With r2SCAN+rVV10, we obtain for zinc silicate-III an average volume per atom of 12 Å³ per atom. Experiment gives Zn2SiO4 (R-3) a volume of 12.42 Å³/atom (diffraction). With r²SCAN, we obtain for MgFeP [No. 129] an average volume per atom of 15 Å³ per atom. With HSE06+D3, we obtain for Ho2O2Se [No. 164] an average volume per atom of 16 Å³ per atom. Measurements on it find a volume of 16.98 Å³/atom (diffraction). Calculations on rhodium diantimonide [No. 2] with r2SCAN+D4 yield an average volume per atom of 23 Å³ per atom. In experiments on RhSb2 (P21/c), the volume is 21.58 Å³/atom (diffraction). With r²SCAN, we obtain for CaCu2O2 [P41212] an average volume per atom of 14 Å³ per atom. Calculations on ScB3O6 [No. 72] with HSE yield an average volume per atom of 9 Å³ per atom. Calculations on Mg2RuSn [F-43m] with r²SCAN yield an average volume per atom of 17 Å³ per atom. With r²SCAN, we obtain for LiVF4 [P21/c] an average volume per atom of 11 Å³ per atom. Calculations on ilmenite lithium niobate with r2SCANh yield an average volume per atom of 11 Å³ per atom. Measurements on it find a volume of 11.26 Å³/atom (diffraction). With r2SCAN+U, we obtain for vanadium(III) fluoride [No. 167] an average volume per atom of 13 Å³ per atom. Experimentally, it has a volume of 12.95 Å³/atom (diffraction). Calculations on GeSiO4 [P3121] with r²SCAN yield an average volume per atom of 13 Å³ per atom. With r²SCAN, we obtain for TbFe6Ge6 [No. 63] an average volume per atom of 14 Å³ per atom. As measured, it has a volume of 14.19 Å³/atom (diffraction). Calculations on BeAl2SiN4 [No. 7] with HSE yield an average volume per atom of 9 Å³ per atom. With GGA-PBEsol, we obtain for Ti4MoTe4 [No. 87] an average volume per atom of 20 Å³ per atom. Calculations on Mo3Cr2MnB4 [No. 6] with r²SCAN yield an average volume per atom of 10 Å³ per atom. Calculations on Tc2Si [Pnma] with r²SCAN yield an average volume per atom of 14 Å³ per atom. With r2SCAN+rVV10, we obtain for RbLaSe4 [P4/nbm] an average volume per atom of 30 Å³ per atom. With r²SCAN, we obtain for GdCdSn [No. 194] an average volume per atom of 26 Å³ per atom. Calculations on Li2UCl6 [No. 162] with r²SCAN yield an average volume per atom of 24 Å³ per atom. With r2SCAN+rVV10, we obtain for NbRh8 [No. 139] an average volume per atom of 14 Å³ per atom. Calculations on CuGaTeS [No. 9] with r2SCANh yield an average volume per atom of 23 Å³ per atom. With r²SCAN, we obtain for alpha-ThSi2-type lanthanum disilicide [No. 141] an average volume per atom of 22 Å³ per atom. Calculations on LaSnBi [No. 63] with vdW-DF-cx yield an average volume per atom of 30 Å³ per atom. Calculations on cubic perovskite potassium magnesium hydride with r2SCAN+rVV10 yield an average volume per atom of 13 Å³ per atom. When it is measured, the volume is 13.04 Å³/atom (diffraction).